Calculated properties

Q: What does r²SCAN give for the PrY7V8O32 (100) surface [I-4, #82]?
A: The E_surf is 1.4 J m⁻².

Q: What does r²SCAN give for Sr23Zr4TiO32 [Cmmm]?
A: The calculated band gap is 0.8 eV.

Q: What does r²SCAN give for Zr2V2C3 [Pm, #6]?
A: The magnetic moment is 0.0 μB per atom.

Q: What does r²SCAN give for GdScS3 [Pnma, #62]?
A: The incompressibility is 80 GPa.

Task: estimate the GGA-PBEsol result for Co3Al2B2 [Cmmm].
Answer: weighted surface energy of the Wulff shape 2.033 J m⁻², Wulff area fraction of the main facet family 41 %, equilibrium morphology flatness 1.04, elongation of the Wulff shape 1.08, Wadell sphericity of the Wulff polyhedron 0.93 and nanoparticle formation energy (size 5 nm) -0.297 eV per atom

Task: estimate the r²SCAN result for PbGaO2 [R-3m, #166].
Answer: incompressibility 139 GPa

Q: What does HSE give for Cu2SiS3 [Cmc2_1, #36]?
A: The calculated smallest direct gap is 2.63 eV.
In experiments on Cu2SiS3 (Cc), the band gap is 2.56 eV (powder).

Task: estimate the r²SCAN result for ThAl3 [Pm-3m, #221].
Answer: ΔEf -0.3 eV per atom
When ThAl3 (P63/mmc) is measured, the formation enthalpy is -26.7 kcal/mol (298 K).

Q: What does r²SCAN give for Ba16MoGe16Si15 [R3, #146]?
A: The elastic shear modulus is 30 GPa and the tensile modulus is 76 GPa.

Q: What does r²SCAN give for CaPtZn [Pnma, #62]?
A: The incompressibility is 87 GPa.

Q: What does r²SCAN+U give for CaCoTi(PO4)3 [R3c, #161]?
A: The mass density is 3.14 g/cm3 and the E_hull (compound itself excluded from the hull) is 22 meV atom⁻¹.

Q: What does r²SCAN+rVV10 give for NiTiTe2 [Cmce, #64]?
A: The ΔEf is -0.7 eV per atom.

Task: estimate the HSE result for CaSiTeO6 [P312, #149].
Answer: calculated smallest direct gap 5.91 eV, calculated band gap with SOC 5.64 eV, mass density 4.55 g/cm3 and E_hull (compound itself excluded from the hull) 14 meV atom⁻¹

Task: estimate the r²SCAN+rVV10 result for the Zr5N2 (001) surface [C2/c, #15].
Answer: E_vac − EF 2.9 eV

Q: What does r²SCAN give for Ba3NiRuIrO9 [P-3m1, #164]?
A: The elongation of the Wulff shape is 1.06, the equilibrium morphology flatness is 1, the Wulff area fraction of the main facet family is 27 %, the weighted surface energy of the Wulff shape is 0.891 J m⁻², the nanoparticle formation energy (size 5 nm) is -1.880 eV per atom and the Wadell sphericity of the Wulff polyhedron is 0.94.

Task: estimate the r²SCAN result for Sr4AuZn3 [Pmm2, #25].
Answer: elastic shear modulus 11 GPa and tensile modulus 28 GPa

Task: estimate the r²SCAN+rVV10 result for Mg2Al2Se3S2 [P-3m1, #164].
Answer: incompressibility 41 GPa

Task: estimate the r²SCAN result for the Sr3FeN3 (0001) surface [P6_3/m, #176].
Answer: molecular NH3 adsorption energy (DFT, r2SCAN) -0.71 eV

Task: estimate the GGA-PBEsol result for the (151) surface of Al5Ge [Cmmm].
Answer: E_vac − EF 4.2 eV

Task: estimate the r²SCAN+rVV10 result for CdAlBO4 [I-4, #82].
Answer: calculated band gap 3.7 eV

Task: estimate the r²SCAN+rVV10 result for HgTe [P3221].
Answer: magnetic moment 0.0 μB per atom

Task: estimate the r²SCAN+rVV10 result for the RhSnS (001) surface [P2_1/c, #14].
Answer: E_vac − EF 4.8 eV

Task: estimate the r²SCAN+rVV10 result for Sc4P3Se [Cmmm, #65].
Answer: magnetic moment 0.0 μB per atom

Task: estimate the r²SCAN result for BaZn2O3 [Cmc21].
Answer: cell volume per atom 15 Å³/atom

Task: estimate the r²SCAN+rVV10, without spin-orbit coupling, at 300 K result for CdBeSe2 [P-4m2, #115].
Answer: conduction-band density of states effective mass 0.18 m0 and density of states effective mass of holes mdh 1.36 m0

Q: What does RPBE give for the Sc3V2Si3 (10-10) surface [P6_3/mcm, #193]?
A: The N adsorption energy (RPBE) is -2.56 eV.

Task: estimate the r²SCAN+rVV10 result for HfSe5 [Cmcm].
Answer: magnetic moment 0.0 μB per atom

Task: estimate the r²SCAN+rVV10 result for the Sb3TeS6 (001) surface [P2_1/m, #11].
Answer: E_surf 0.2 J m⁻²

Q: What does r²SCAN+rVV10 give for Ag3VS4 [P-43m, #215]?
A: The mass density is 4.02 g/cm3, the E_hull (compound itself excluded from the hull) is 58 meV atom⁻¹ and the cohesive energy of the solid is 3.76 eV per atom.

Task: estimate the r²SCAN+U result for V_O^{×} in Ni5GeO4(BO3)2 [Pmc2_1, #26].
Answer: total magnetic moment difference (cell with one vacancy minus perfect cell) 0.00 μ_B

Q: What does r²SCAN give for Ca5Cr3O12 [Pnma, #62]?
A: The largest local moment is 1.11 μ_B, the magnetisation μ0M is 0.17 T, the magnitude of the spin polarisation P at the Fermi energy is 100 % and the FM stabilisation energy against the most favourable competing order is 5 meV per magnetic atom.

Q: What does RPBE give for the Mg5Pd2 (0001) surface [P6_3/mmc, #194]?
A: The Cl adsorption energy (RPBE) is -2.076 eV.